Simulation summary

Formula, Symmetry, System, experiment, Theory, Calculated smallest direct gap [eV]
ordered In0.25Ga0.25Al0.5N, #82, under 7.5 GPa pressure, -, GW (G0W0 from PBE), 3.573
GeSb2Te4 (GST-124), -, two-dimensional crystal, -, r2SCAN, 0.926
CdZn3S4, P3m1, -, "Cd0.25Zn0.75S (alloy, P63mc): band gap = 3.2 eV (film, optical absorption)", PBE0@PBE, 3.180
sodium strontium phosphide NaSrP, #189, under biaxial strain of +0.5% in the (0001) plane, -, HSE06@PBE, 1.933